DFT results

[r2SCAN] Ni2Lu3La12 (I4/mmm, No. 139): total magnetic moment per atom = 0.00 μB/atom
[r2SCAN] Ti2MgN (P-3m1, No. 164): cell volume per atom = 14.6 Å3/atom
[r2SCAN] FeCaO2Cl (C2/m, No. 12): density ρ = 3.36 g/cc, energy relative to competing phases = -15 meV atom⁻¹, E_coh per atom = 5.09 eV per atom
[r2SCAN] K2HP3O9 (P1): theoretical minimum direct band gap = 5.64 eV
[PBEsol+DMFT at 600 K with a fixed double counting, paramagnetic] CuAl2-type iron digermanide, double counting: fixed, kelvin: 600: energy gap from paramagnetic DMFT = 0.0 eV, effective mass enhancement from dynamical mean-field theory = 2.6, Sommerfeld parameter γ per f.u. in dynamical mean-field theory (DMFT) = 32.7 mJ/(mol K²), largest screened local moment along one axis from paramagnetic DMFT = 0.9 Bohr magnetons, highest DMFT-calculated instantaneous local moment along the quantization axis = 1.90 Bohr magnetons [observed: FeGe2 (I4/mcm): band gap = 0 eV (metallic, no gap)]
[r2SCAN] Be2Lu (Fd-3m, No. 227): total magnetic moment per atom = 0.00 μB/atom
[r2SCAN+U+V (U and V by linear response)] Mn3NiMg2O8 (C2/m, No. 12), element: Mn: highest r2SCAN+U+V on-site magnetic moment = 3.46 Bohr magnetons
[r2SCAN+DMFT on the frontier bands at 600 K, paramagnetic] TiOBr (titanium oxybromide) (Pmmn, No. 59): theoretical paramagnetic-state energy gap from dynamical mean-field theory applied to the frontier bands = 2.3 eV, lasting local magnetic moment from dynamical mean-field theory for the frontier bands = 1 Bohr magnetons [observed: optical gap = 2.0 eV (roughly, between 4 and 300 K, by optical transmittance, on a single crystal)]
[PBE] HgAuPd2 (Fm-3m, No. 225): density ρ = 14.64 g/cc, energy relative to competing phases = -29 meV atom⁻¹, E_coh per atom = 2.83 eV per atom, electronic density of states at the Fermi level N(EF) = 0.33 per eV per atom
[r2SCAN] CoY5B (P4/nmm, No. 129): density ρ = 4.75 g/cc, energy relative to competing phases = 66 meV atom⁻¹, E_coh per atom = 4.63 eV per atom, electronic density of states at the Fermi level N(EF) = 1.25 per eV per atom
[r2SCAN] ZrCaGeO5 (P-1, No. 2): cell volume per atom = 13.3 Å3/atom
[PBEsol+DMFT at 600 K] CoB2O4 (cobalt metaborate) (I-4, No. 82), double counting: following, kelvin: 600: smaller of the magnetic-ion shares of the valence and conduction band edge states in DMFT, taken as 0 when no gap exists or a wide band sets it = 90 %, site-averaged persistent magnetic moment μ_Co in DMFT = 2.9 Bohr magnetons